DFT results

LaGeO2(PO4) (P2_1/c) was studied in r²SCAN+rVV10, where its calculated smallest valence-to-conduction band separation at the same k-point equals 3.97 eV. Ga2O2(SeO3) (P-1) was studied in r²SCAN+rVV10, where its calculated smallest valence-to-conduction band separation at the same k-point equals 4.00 eV. In experiments on NaSbO(O2) (ilmenite, R-3), the band gap is 3.6 eV. Within DFT-r2SCAN, NaSbO(O2) (C2/m) is found to have a calculated smallest valence-to-conduction band separation at the same k-point of 2.72 eV. Experimentally, ZnSc2S4 (Fd-3m) has an optical gap of 2.1 eV (at 300 K, by optical measurement). ZnSc2S4 (P4/mmm) was studied in DFT-HSE06, where its calculated smallest valence-to-conduction band separation at the same k-point equals 0.45 eV. Cs6MgGe6Si2 (Fmm2) was studied in DFT-HSE06, where its calculated smallest valence-to-conduction band separation at the same k-point equals 1.87 eV, its calculated band-gap energy (incl. SOC) equals 1.87 eV, its ρ equals 3.84 g cm⁻³ and its E_compound − E_competing phases equals 12 meV/atom. Ca3RuO5 (Pbcm) was studied in DFT-r2SCAN, where its calculated smallest valence-to-conduction band separation at the same k-point equals 0.99 eV. Within DFT-HSE06, Fe2SiO5 (I4_1/amd) is found to have a calculated smallest valence-to-conduction band separation at the same k-point of 2.55 eV. In experiments on Zn3N2 (cubic, Ia-3), the band gap is 1.23 eV (film). Zn3N2 (P42/nmc) (no spin) was studied in DFT-r2SCAN, where its calculated smallest valence-to-conduction band separation at the same k-point equals 0.09 eV. MoNSeO7 (P2_1/c) was studied in r²SCAN+rVV10, where its calculated smallest valence-to-conduction band separation at the same k-point equals 2.66 eV. Ga3CrTe6 (P2_1/m) was studied in HSE06+D3, where its calculated smallest valence-to-conduction band separation at the same k-point equals 0.20 eV and its ρ equals 5.94 g cm⁻³. Within DFT-HSE06, Ba2CrMn2P2O2 (P4/mmm) is found to have a calculated smallest valence-to-conduction band separation at the same k-point of 1.22 eV. Ba2MgIrO6 (P-3m1) was studied in DFT-HSE06, where its calculated smallest valence-to-conduction band separation at the same k-point equals 1.88 eV. Within DFT-HSE06, BeMnS2 (R3m) is found to have a calculated smallest valence-to-conduction band separation at the same k-point of 3.03 eV. Within r²SCAN+rVV10, HfNb2O7 (Pnma) is found to have a calculated smallest valence-to-conduction band separation at the same k-point of 3.15 eV. Measurements on NiFe2O4 (trevorite, Fd-3m) find a density of 5.37 g/cm³ (X-ray). NiFe2O4 (C2/m) was studied in r²SCANh, where its calculated smallest valence-to-conduction band separation at the same k-point equals 2.76 eV, its ρ equals 5.39 g cm⁻³ and its E_compound − E_competing phases equals 20 meV/atom. ZnMn2SiS5 (Cmm2) was studied in r²SCAN+rVV10, where its calculated smallest valence-to-conduction band separation at the same k-point equals 2.19 eV.